First-principles data

We ran GGA-PBEsol on Fe2S3O12 [R-3] (+1% biaxial strain in the (0001) plane) and found that its cell volume per atom is 13.2 Å3/atom. Experiment gives unstrained Fe2S3O12 (R-3) a volume of 12.75 Å³/atom (diffraction).

When hexagonal boron nitride (+2% [1-100] uniaxial strain) is calculated with GFN1-xTB (tight binding), the cell volume per atom is 9.3 Å3/atom. In the lab, unstrained BN (P63/mmc) shows a volume of 9.04 Å³/atom (diffraction).

When NiAs-type PtSn [#194] (+2% [11-20] uniaxial strain) is calculated with GGA-PBEsol, the cell volume per atom is 20.3 Å3/atom. When unstrained PtSn (P63/mmc) is measured, the volume is 19.91 Å³/atom (diffraction).

When ZnIn2Se4 [I-4] (+2% biaxial strain in the (001) plane) is calculated with PET-OMAD-S (machine-learned potential), the cell volume per atom is 26.9 Å3/atom. Measurements on unstrained ZnIn2Se4 (I-4) find a volume of 26.60 Å³/atom (diffraction).

When chalcopyrite magnesium germanium diphosphide is calculated with PET-OMat-S (machine-learned potential), the cell volume per atom is 22.6 Å3/atom.

When AgNbS3 [#161] is calculated with r²SCAN, the cell volume per atom is 20.7 Å3/atom.

When Ta2S5 [#55] (P = 3 GPa) is calculated with r²SCAN, the cell volume per atom is 24.3 Å3/atom.

We ran GGA-PBEsol on lanthanum metal [#229] and found that its cell volume per atom is 35.0 Å3/atom. In experiments on La (Fm-3m), the volume is 37.30 Å³/atom (diffraction).

We ran GGA-PBEsol on WMoO6 [Cmm2] (-3% uniaxial strain along [001]) and found that its cell volume per atom is 13.9 Å3/atom.

We ran CHGNet 0.3.0 (machine-learned potential) on magnesium zirconium trioxide [#8] (-3.6% (001) biaxial strain) and found that its cell volume per atom is 12.1 Å3/atom.

When Hf3Bi [#194] is calculated with PET-OMat-S (machine-learned potential), the cell volume per atom is 22.8 Å3/atom.

When NaNb4O5F [#123] is calculated with SevenNet-l3i5 (machine-learned potential), the cell volume per atom is 13.5 Å3/atom.

When Zn6SSe5 [#156] is calculated with PET-MAD-S 1.6 (machine-learned potential), the cell volume per atom is 22.2 Å3/atom.

When MgSiPAs [#160] (-1.5% (0001) biaxial strain) is calculated with PET-MAD-S 1.6 (machine-learned potential), the cell volume per atom is 22.1 Å3/atom.

When BC8 germanium is calculated with LDA, the cell volume per atom is 20.4 Å3/atom. Experiment gives Ge (Fd-3m) a volume of 22.63 Å³/atom (diffraction).

When LaYSc2O6 [#187] (+1% [1-100] uniaxial strain) is calculated with GGA-PBE, the cell volume per atom is 14.6 Å3/atom.

When HfTiN [#65] (-1% [100] uniaxial strain) is calculated with r²SCAN, the cell volume per atom is 13.7 Å3/atom.

When LuZn3PAs2 [#187] (-0.5% [0001] uniaxial strain) is calculated with LDA, the cell volume per atom is 23.5 Å3/atom.

We ran optB88-vdW on hexagonal lanthanum sesquioxide [#164] and found that its cell volume per atom is 16.6 Å3/atom. Measurements on La2O3 (Ia-3) find a volume of 18.62 Å³/atom (diffraction).

When GaAl2 [#164] is calculated with r²SCAN, the cell volume per atom is 16.2 Å3/atom.

When Mg2CdZnTe4 [Pm] is calculated with r²SCAN, the cell volume per atom is 32.8 Å3/atom.

When Dion–Jacobson layered perovskite CsLaNb2O7 is calculated with SevenNet-l3i5 (machine-learned potential), the cell volume per atom is 16.4 Å3/atom. Experimentally, it has a volume of 15.49 Å³/atom (296 K, diffraction).

When LiNbO3 [Pm-3m] is calculated with BLYP, the cell volume per atom is 12.7 Å3/atom. As measured, LiNbO3 (R3c) has a volume of 10.62 Å³/atom (293 K, diffraction).

When BaAu2Se2 [#139] is calculated with PET-OMAD-S (machine-learned potential), the cell volume per atom is 23.4 Å3/atom.